Calculated properties

Calculations on GaTaC2 (P63mc) with PET-OMat-S+D3(BJ) (machine-learned potential) yield a ΔH_f of 0.3 eV/atom.
Calculations on Hf2TiN2O (I4/mmm) (at 12 GPa) with DFT (PBEsol) yield a mean atomic volume of 10 Å^3/atom.
With PW91, we obtain for a 2D sheet of WMoSe₄ (both in-plane lattice constants changed by -2%) an orientationally averaged effective hole mass (harmonic average) of 0.579 mₑ.
With PET-MAD-S 1.6 (machine-learned potential), we obtain for trigonal Sn₂GeS₃ (No. 164) a ΔH_f of -0.3 eV/atom.
Calculations on hexagonal Hf₂P (No. 189) (biaxially strained by +1.5% in the (0001) plane) with r2SCAN meta-GGA yield a D(E) averaged from about 0.2 eV below to about 0.2 eV above E_F of 0.750 states/eV per atom, a strain-induced change in total energy of 7.090 meV per atom and a half-trace of the in-plane stress tensor (compression negative) of 3.868 GPa.
With PBE+U, we obtain for tetragonal Ag₂FeF₄ (No. 91) a lattice parameter a of 7.159 Å and a lattice constant c of 8.574 Å.
Calculations on hexagonal InGaS₂ (No. 187) with PET-OMat-S+D3(BJ) (machine-learned potential) yield a ΔH_f of -0.6 eV/atom.
With HSE03, we obtain for a sheet of SnS (-0.75% biaxial strain in its plane) a calculated E_g of 1.7 eV.
With DFT (PBEsol), we obtain for HfVO4 (P4/mmm) (at 3 GPa) a lattice parameter a of 3.440 Å, a lattice constant c of 4.837 Å, a density of 8.511 g/cm^3, a mean nearest-neighbour distance of 2.082 Å, a d_min(O–first shell) of 2.071 Å and a distance from oxygen to the furthest atom in its first coordination sphere of 2.529 Å.
Calculations on AuPbO2 (P63/mmc) (+0.8% uniaxial strain along [0001]) with DFT (PBE) yield a mean atomic volume of 19 Å^3/atom.
With PET-OMAD-S (machine-learned potential), we obtain for rhombohedral GaAl₃P₂As₂ (No. 160) a ΔH_f of -0.5 eV/atom.
Calculations on orthorhombic NiSi (No. 59) ([010] axis strained uniaxially by -1.2%) with DFT-LDA yield a mean atomic volume of 11 Å^3/atom. In the lab, unstrained NiSi (Pnma) shows a volume of 12.09 Å³/atom (diffraction).
With GW (G0W0 from PBEsol), we obtain for tetragonal AlVO₄ (No. 88) a calculated direct band gap of 3.716 eV.
Calculations on trigonal Sn₃C₂Ge (No. 156) (at 2 GPa) with r2SCAN+rVV10 (remark: doubtful) yield a D(E) averaged from about 0.4 eV below to about 0.4 eV above E_F of 0.155 states/eV per atom.
With SevenNet-l3i5 (machine-learned potential), we obtain for trigonal HfTi₂Mo₃N₆ (No. 156) (remark: doubtful: it relaxed to a cell whose proportions differ from the given one's by over 8%; without LO-TO splitting) a top zone-centre optical mode of 578 1/cm.
Calculations on CsCl-type MgAu with EAM (force field) yield an elastic constant C11 of 86.19 GPa, an elastic constant C12 of 103.2 GPa and an elastic constant C44 of 65.94 GPa.
Calculations on rhombohedral YIn₂GaO₆ (No. 146) with vdW-DF-cx yield an effective mass of electrons of 0.26 mₑ.
With DFT (PBEsol), we obtain for TiMoS3Te (P3m1) (on the lattice of ZrMoS3Te) a calculated E_g of 0.0 eV.
With DFT-LDA, we obtain for tetragonal NaBr₂F (No. 123) (at 0.5 GPa) a relative volume change of -1.648 %.
Calculations on orthorhombic Mo₂IrCu (No. 25) (at 6 GPa) with PET-OMAD-S (machine-learned potential) yield a mean atomic volume of 14 Å^3/atom.
Calculations on VMo3S6Se2 (Pm) with GFN1-xTB (tight binding) (remark: doubtful: it relaxed to a cell whose proportions differ from the given one's by over 8%) yield a bulk modulus K of 48 GPa.
With PET-OMat-S (machine-learned potential), we obtain for double perovskite Sr₂MgMoO₆ (No. 87) ([100] axis strained uniaxially by +2.4%) a min. optical phonon freq. at Γ (imag. as negative) of -53.57 1/cm.
With HSE06@PBE, we obtain for Rb₂AgInCl₆ double perovskite (biaxially strained by -1% in the (001) plane) a calculated E_g of 2.3 eV.
Calculations on orthorhombic Pb₂BiNbO₆ (No. 38) (biaxially strained by -3% in the (010) plane) with r2SCAN meta-GGA yield a distance from niobium to the furthest atom in its first coordination sphere of 1.900 Å and a strain along the (010) plane normal of 2.878 %.
With MACE-MPA-0 (machine-learned potential), we obtain for monoclinic NiAl₇ (No. 12) a min. optical phonon freq. at Γ (imag. as negative) of 61.76 1/cm.
Calculations on tetragonal Sr₂TiRuO₆ (No. 123) with DFT (PBE) yield a lattice parameter a of 3.931 Å, a lattice constant c of 7.948 Å, a density of 5.680 g/cm^3, a mean nearest-neighbour distance of 2.123 Å, a d_min(Sr–first shell) of 2.768 Å and a distance from strontium to the furthest atom in its first coordination sphere of 2.823 Å.
Calculations on tetragonal SnF₂ (No. 136) with SevenNet-l3i5 (machine-learned potential) yield a structural energy difference relative to the P41212 form of 77.85 meV per atom.
With PET-MAD-S 1.6 (machine-learned potential), we obtain for orthorhombic ZrTiV₂Si₄ (No. 47) a mean atomic volume of 14 Å^3/atom.
Calculations on tetragonal WNbCN (No. 119) with DFT (PBEsol) yield a density of 12.08 g/cm^3, a mean nearest-neighbour distance of 2.168 Å, a lattice parameter a of 4.364 Å, a lattice constant c of 8.742 Å and a ⟨d⟩ from the Nb site to its 6 NNs of 2.191 Å.
With DFT (PBE), we obtain for tetragonal CaCdSn₂ (No. 123) a D(E) averaged from about 0.2 eV below to about 0.2 eV above E_F of 0.454 states/eV per atom.
Calculations on orthorhombic HfZr₂GeO₈ (No. 25) with DFT (PBE) yield a density of 6.905 g/cm^3, a mean nearest-neighbour distance of 2.018 Å, a lattice parameter a of 3.541 Å, a unit-cell parameter b of 3.557 Å, a lattice constant c of 10.72 Å and a ⟨d⟩ from the Ge site to its 4 NNs of 1.981 Å.
With PBE+D3(BJ), we obtain for rhombohedral InTe (No. 160) a shear modulus (VRH average) of 13.67 GPa, a modulus of elasticity (Hill average) of 34.40 GPa, an elastic constant C11 of 51.90 GPa, an elastic constant C12 of 16.48 GPa and an elastic constant C13 of 12.69 GPa.